Computed values

Within PBE+U, BaCoF4 in Cmc21 is found to have a heat of formation of -3.27 eV atom⁻¹. Within DFT (PBEsol), zinc-blende GaP in F-43m is found to have a heat of formation of -0.41 eV atom⁻¹. When it is measured, the formation enthalpy is -103.2 kJ/mol (298 K, tin solution calorimetry). Within rev-vdW-DF2, L10 iron platinum in P4/mmm is found to have a heat of formation of -0.21 eV atom⁻¹. When it is measured, the formation enthalpy is -45.9 kJ/mol (give or take 0.02). Within LAK, CuCd(SeO3)2 in P21/c is found to have a heat of formation of -1.06 eV atom⁻¹.